When the (100) surface of Pb18TiGeO22 [I4] is calculated with r²SCAN+rVV10, the surface energy is 0.6 J m-2. We ran r²SCAN with independent particles and HSE06's gap, at 589 nm on rhombohedral ScInB2O6 [#148] (gap: HSE06, wavelength: 589, thickness: 500) and found that its refractive index at 589 nm (for photon energies below the direct gap) is 1.84 and its Δn at 589 nm (for hν < direct E_g) is 0.073. We ran r²SCAN+rVV10 on the (210) surface of PrAsTe [Pnma] and found that its surface energy is 0.9 J m-2. We ran HSE06 on Sr6ScCr(BO3)6 [R-3] and found that its theoretical E_g^dir is 5.48 eV, its density is 4.23 g/cm3 and its energy relative to the most stable decomposition products is -9 meV per atom. We ran r²SCAN on hexagonal Al5Mn [#189] and found that its volume per atom is 15 A^3/atom. We ran r²SCAN on rhombohedral Mn12Ge5 [#155] (remark: the magnetic order is undecided) and found that its magnetic moment is 0.8 μ_B/atom. We ran r²SCAN+U on double perovskite In2MnNiO6 and found that its formation energy of a surface O vacancy is 1.24 eV. When monoclinic Ga5Pd13(11-2) [#12] is calculated with RPBE, the RPBE adsorption energy of H is -0.36 eV, the RPBE adsorption energy of S is -1.162 eV and the ΔE_H* − ΔE_S* (RPBE) is 0.80 eV. We ran HSE06 on rhombohedral GaCdAsS [#160] and found that its theoretical E_g^dir is 1.46 eV. When rhombohedral SnScO2(01-12) [#166] is calculated with r²SCAN, the surface energy is 0.8 J m-2. When chalcopyrite ZnSiAs2(110) is calculated with r²SCAN, the IP is 5.4 eV. When monoclinic Pd8Ge2Sb [#12] is calculated with r²SCAN, the shear modulus G is 35 GPa and the Young's modulus of elasticity is 97 GPa. We ran r²SCAN+U on inverse spinel Ga2CuO4 [#74] and found that its density is 6.21 g/cm3 and its energy relative to the most stable decomposition products is 16 meV per atom. When Ga2CuO4 (spinel, Fd-3m) is measured, the density is 6.17 g/cm³ (X-ray density). When cubic Cd3MgS4 [#215] is calculated with r²SCAN (remark: no self-trapped carrier was found), the STH binding energy is 0.00 eV. When tetragonal InKTe2 [#140] is calculated with r²SCAN, the volume per atom is 35 A^3/atom. In the lab, InKTe2 (I4/mcm) shows a volume of 33.53 Å³/atom (diffraction). We ran HSEsol on wurtzite-derived WZn3N4 and found that its magnetic moment is 0.0 μ_B/atom. When CaSb2Te4 [R-3m] is calculated with r²SCAN, the shear modulus G is 15 GPa and the Young's modulus of elasticity is 37 GPa. We ran r²SCAN on rhombohedral Co8MnY3 [#160] and found that its magnetic moment is 1.2 μ_B/atom. When orthorhombic Sn2PbIn3IrNi5(100) [#25] is calculated with the study of adsorption in BEEF-vdW (on RPBE's structures), the standard deviation of the hydrogen adsorption energy over the BEEF-vdW ensemble is 0.10 eV, the standard deviation of the sulfur adsorption energy over the BEEF-vdW ensemble is 0.20 eV and the BEEF-vdW ensemble standard deviation of E_ads(H) − E_ads(S) is 0.13 eV. We ran r²SCAN+rVV10 on tetragonal ZnCd2MgSe4 [#82] and found that its bulk modulus B is 56 GPa. When Cl_i in tetragonal TaHfN [#129] is calculated with r²SCAN, the relaxation volume of one Cl interstitial is 14.8 Å3 and the change in total magnetization of the cell upon insertion of one Cl atom is 0.00 μB. We ran r²SCAN on tetragonal InCuPt2(110) [#123] and found that its work function Φ is 4.4 eV. When perovskite PbCaO3 is calculated with DD-r²SCANH with spin-orbit coupling, the difference between the lowest direct and fundamental band gaps (E_dir − E_g) in DD-r2SCANH is 0.00 eV. When the (001) surface of MnFe4Ga [P-1] is calculated with r²SCAN, the work function Φ is 3.8 eV.